At the DFT (r2SCAN) level, Ga3BIn (space group Pm-3m, No. 221) shows a calculated bandgap of 0.00 eV.

According to DFT (PBEsol), Pb3ZrTi2O9 (space group P4/mmm) has a cell length a of 4.015 Å, a c lattice constant of 11.92 Å, a calculated density of 8.232 g/cc and an average nearest-neighbor distance ⟨dNN⟩ of 2.126 Å.

At the DFT (PBEsol) level, Ge5SiN8 (space group I-4, No. 82) (+1% biaxial (001) strain at constant perpendicular cell length) shows a calculated minimum direct band gap of 1.948 eV.

At the DFT (PBEsol) level, GeSiO4 (space group P21, No. 4) shows a volume per atom of 15.6 A^3/atom.

According to TPSS, SrSO3 (space group P21/m, No. 11) has a calculated bandgap of 4.61 eV.

At the DFT (PBE) level, GaSnC2 (space group R-3m) (at 7.5 GPa) shows a density of electronic states g(E) within roughly 0.2 eV on either side of the Fermi level of 0.459 states/eV per atom and a Fermi velocity averaged over the Fermi surface of 6.316 10⁵ m/s.

At the LDA (VWN) level, MgGd2Ge2 (space group P4/mbm, No. 127) ((100) plane strained biaxially by +1%) shows a magnetization M of 2.82 Bohr magnetons per atom.

According to DFT (PBE), Ag2CeAs2 (space group P-3m1, No. 164) has a volume per atom of 22.4 A^3/atom.

At the PW91 level, Rb2PtC2 (space group P-3m1) (on the lattice of Cs2PtC2) shows an electron band mass of 0.29 m0.

According to DFT (LDA), ErZnPb (space group F-43m, No. 216) ((001) plane strained biaxially by -1.5%) (remark: not the ground state) has a magnetization M of 0.74 Bohr magnetons per atom.

At the GW (G0W0 from PBE) level, BeZn2SSe2 (space group P3m1, No. 156) shows a calculated bandgap of 3.03 eV.

According to PBE+U, Ba2NiOF5 (space group C2/c, No. 15) has a magnetization M of 0.11 Bohr magnetons per atom.

According to r2SCAN+rVV10, TaVO5 (space group P2/m, No. 10) has a calculated minimum direct band gap of 1.235 eV.

At the DFT (PBE) level, Y5Ni5Ga (space group Cmcm, No. 63) shows a maximum local spin moment of 0.000 μB.

At the SevenNet-l3i5 (machine-learned potential) level, CsRbLi4Cl6 (space group C2/m, No. 12) ((001) plane strained biaxially by +1%) shows an elastic strain energy of 0.673 meV per atom and a direction-averaged in-plane stress σip (positive for tension) of 0.431 GPa.

At the RPBE level, WC-type NbN (space group P-6m2) (remark: without LO-TO splitting) shows a highest phonon wavenumber at q = 0 (without LO–TO splitting) of 505 cm-1.

At the PW91 level, Cd2TeSe (space group P-4m2, No. 115) ((001) plane strained biaxially by -3%) shows a volume per atom of 32.2 A^3/atom.

At the DFT (LDA) level, Cr4OS3Br4 (space group Pmm2, No. 25) shows a magnetization M of 1.00 Bohr magnetons per atom.

At the bond-order (force field) level, wurtzite ZnTe (-1% uniaxial strain parallel to [0001]) (remark: without LO-TO splitting) shows a highest phonon wavenumber at q = 0 (without LO–TO splitting) of 243 cm-1. Experimentally, unstrained ZnTe (zinc blende, F-43m) has a highest zone-centre phonon of 177 cm⁻¹ (single crystal, 300 K, off-resonance Raman).

At the r2SCAN+D3(BJ) level, NbMoS3Se (space group P3m1, No. 156) (at 1 GPa) shows a cell length a of 3.269 Å, a c lattice constant of 12.25 Å, a calculated density of 5.330 g/cc, an average nearest-neighbor distance ⟨dNN⟩ of 2.453 Å, a shortest center-to-vertex distance in the Se coordination polyhedron of 2.571 Å and a longest Se bond length in the first coordination shell of 2.571 Å.

At the MACE-MPA-0 (machine-learned potential) level, B2 GaRu (space group Pm-3m) shows a volume per atom of 14.0 A^3/atom. In experiments on it, the volume is 13.64 Å³/atom (diffraction).

At the MACE-MPA-0 (machine-learned potential) level, CrTi2HfN4 (space group Pmmm, No. 47) (+2% biaxial (001) strain at constant perpendicular cell length) shows an elastic strain energy of 10.99 meV per atom and a direction-averaged in-plane stress σip (positive for tension) of 8.471 GPa.

According to DFT (PBE), Sr2FeO3F (space group P4/nmm) (-0.5% biaxial strain in the (001) plane) has a cell length a of 3.859 Å, a c lattice constant of 13.39 Å, a calculated density of 4.965 g/cc, an average nearest-neighbor distance ⟨dNN⟩ of 2.188 Å, a shortest center-to-vertex distance in the F coordination polyhedron of 2.502 Å and a longest F bond length in the first coordination shell of 3.209 Å. In experiments on unstrained Sr2FeO3F (P4/nmm), a = 3.866, c = 13.177 Å.

According to DFT (PBE), Hf2SnSiO8 (space group I-4m2) (+3% biaxial strain in the (001) plane, other dimensions held) has an elastic strain energy of 24.93 meV per atom and a direction-averaged in-plane stress σip (positive for tension) of 10.38 GPa.

According to HSE06@PBE, SnF2 (space group Fm-3m, No. 225) has a calculated bandgap of 4.47 eV.

At the DFT (PBEsol) level, Ta4ZrN5 (space group P-6m2, No. 187) shows a formation enthalpy of -1.40 eV/atom.

According to PBE+D3(BJ), Sb4SeTe5 (space group Cm, No. 8) (at 2 GPa) has a volume per atom of 28.5 A^3/atom.

According to revTPSS, TaNbN2 (space group C2, No. 5) (remark: doubtful) has an electron band mass of 0.48 m0.

According to DFT (PBEsol), a sheet of SnBi2Te4 has an ionization energy of 5.08 eV.

At the DFT (PBE) level, Ga3PAs2 (space group P3m1, No. 156) shows a cell length a of 4.008 Å, a c lattice constant of 9.822 Å, a calculated density of 4.740 g/cc and an average nearest-neighbor distance ⟨dNN⟩ of 2.435 Å.

According to SevenNet-0 (machine-learned potential), Pb2HfSnO6 (space group Fm-3m, No. 225) has a formation enthalpy of -2.01 eV/atom.

At the PBE+U level, Ag2FeCrF7 (space group Imma) shows a magnetization M of 0.64 Bohr magnetons per atom.